- BTO in P2_1/c, No. 14: HSE06 computed E_g 3.64 eV [measured: BaTiO3 (P4mm): band gap 3.2 eV]
- Zn(OH)2·3H2O in P1, No. 1: r2SCAN computed E_g 4.15 eV
- RbCoGe2O6 in C2/c, No. 15: HSE06 computed E_g 3.21 eV
- Cu8B24S13 in P1: r²SCANh computed E_g 0.98 eV
- LiAlSi2O6 in P1, No. 1: HSE06 computed E_g 6.79 eV
- Ho3O3Br2Cl in P4/nmm, No. 129: PBE (remark: 4f levels left out) computed E_g 4.51 eV
- cesium pentafluoroaluminate in P4/mmm, No. 123: DD-r²SCANH with spin-orbit coupling computed E_g 11.38 eV
- Ba2CuTaO6 in Fm-3m, No. 225: HSE06 computed E_g 2.00 eV
- Cs2Sn2Se2S3 in R3, No. 146: HSE06 computed E_g 2.45 eV
- KSnAs in P6_3mc, No. 186: HSE06 computed E_g 0.83 eV [measured: optical gap 0.65 eV (from a Tauc plot for an indirect gap, at an unstated temperature, by diffuse reflectance)]
- Na2InSbS4 in P2/m, No. 10: r2SCAN computed E_g 1.09 eV
- Ca3LaAs3 in R3c, No. 161: r2SCAN computed E_g 0.90 eV